Simulation summary

According to DFT-PBE, Bi3SbPO4Cl (space group Cm, no. 8) (+1.2% (001) biaxial strain) has a calculated energy band gap of 1.09 eV.
According to rigid-ion Morse (force field), BaSrZr2O6 (space group P4/mmm) (+2% biaxial strain in the (001) plane) has an elastic strain energy of 14.54 meV atom⁻¹ and an average in-plane stress (tensile positive) of 7.573 GPa.
According to DFT-PBE, PdNiSi2 (space group Pmn21, no. 31) (uniaxial [001] strain of +3%, laterally clamped) has a density of states within about 0.2 eV of the Fermi energy of 0.273 states/eV per atom, an elastic strain energy of 8.581 meV atom⁻¹ and a σ_uniaxial (tensile > 0) of 6.338 GPa.
According to PBE0, wurtzite SiGe (space group P63mc) has a calculated E_g (direct) of 1.748 eV.
According to DFT-PBEsol, NiAl7 (space group I4/mmm, no. 139) (+1.2% (001) biaxial strain) has an ε_⊥ (normal to the (001) plane) of -0.507 %.
At the PET-OMat-S (machine-learned potential) level, GeS2 (space group I-42d, no. 122) (+3% uniaxial strain parallel to [110]) shows an average volume per atom of 26.0 A^3/atom. In experiments on unstrained GeS2 (I-42d), the volume is 22.88 Å³/atom (diffraction).
At the DFT-PBE level, MgZn3O4 (space group R3m, no. 160) (-1.5% (10-10) biaxial strain) shows a lattice parameter c of 31.47 Å, a ρ_calc of 4.858 g/cm³, an average nearest-neighbor distance of 1.987 Å, a minimum distance from Mg to its nearest neighbors of 1.977 Å, a longest Mg–neighbour distance in the first coordination sphere of 1.983 Å and an ε_⊥ (normal to the (10-10) plane) of 1.537 %.
According to HSE06@PBE, KLiTa2O6 (space group R3, no. 146) has a calculated energy band gap of 4.67 eV.
At the DFT-PBEsol level, SnSi2CGe2 (space group I-4m2, no. 119) (-0.8% (001) biaxial strain) shows an average in-plane stress (tensile positive) of -0.708 GPa.
At the DFT (r2SCAN) level, a sheet of GaSe (+4% biaxial strain in its plane) shows an ionisation energy of 5.91 eV.
At the DFT-PBE level, Ni2In-type Cu2In shows a ρ_calc of 8.623 g/cm³, an average nearest-neighbor distance of 2.618 Å, a cell length a of 4.475 Å, a lattice parameter c of 5.373 Å and an average distance from the Cu site to the atoms in its nearest-neighbour shell of 2.836 Å. Measurements on it find a = 4.27, c = 5.24 Å (NiAs type, composition may deviate from nominal).
According to DFT (LDA), MgZnGe2O4 (space group Pm) (Pm order with 58% unlike pairs) (remark: doubtful: it includes the strain energy of another functional's geometry) has a configurational energy relative to the ordered Pm structure containing 50% unlike pairs of -74.10 meV atom⁻¹.
At the optB88-vdW level, Sr2ZrRuO6 (space group I4/m, no. 87) (+0.8% uniaxial strain parallel to [001]) shows a density of states within about 0.2 eV of the Fermi energy of 0.272 states/eV per atom, a spin polarization near the Fermi level of -95.35 % and a largest atomic spin magnetic moment of 1.397 μB.
According to GW (G0W0@PBE), wurtzite GaAs has a calculated energy band gap of 0.84 eV. As measured, GaAs (zincblende, F-43m) has a band gap of 1.43 eV.
According to rev-vdW-DF2, InFeNP (space group Pmm2, no. 25) has a density of states within about 0.2 eV of the Fermi energy of 0.489 states/eV per atom.
According to DFT (LDA), zinc-blende InP (space group F-43m) (+1.2% biaxial strain in the (110) plane) has an average volume per atom of 25.1 A^3/atom. As measured, unstrained InP (F-43m) has a volume of 25.27 Å³/atom (diffraction).
According to PET-OMat-S (machine-learned potential), VNCl (space group Cmmm, no. 65) (6 GPa) has an average volume per atom of 13.1 A^3/atom.
At the DFT-PBEsol level, YAgTi2O6 (space group Pmn21) shows an average volume per atom of 11.1 A^3/atom.
At the DFT-PBEsol level, In4PAs2Sb (space group Pmm2) shows a longest In–neighbour distance in the first coordination sphere of 2.801 Å.
At the DFT (r2SCAN) level, YSc2In2N5 (space group R-3m, no. 166) shows a formation energy per atom of -1.21 eV atom⁻¹.
At the SevenNet-l3i5 (machine-learned potential) level, Cu2NCl (space group P-4m2, no. 115) (remark: doubtful: it relaxed to a cell whose proportions differ from the given one's by over 8%; without LO-TO splitting) shows an ω_max(Γ) of 496 cm⁻¹.
According to EAM (force field), Fe2CuNi (space group P3m1, no. 156) has a minimum optical phonon frequency ω_min at the Γ point (imaginary modes negative) of 67.11 cm⁻¹.
According to DFT-PBEsol, IrCoSi4 (space group R-3m, no. 166) (1.5 GPa) has an average volume per atom of 13.7 A^3/atom.
According to PBE+U, Ag2FeAs2O7 (space group Imma) has a formation energy per atom of -1.33 eV atom⁻¹.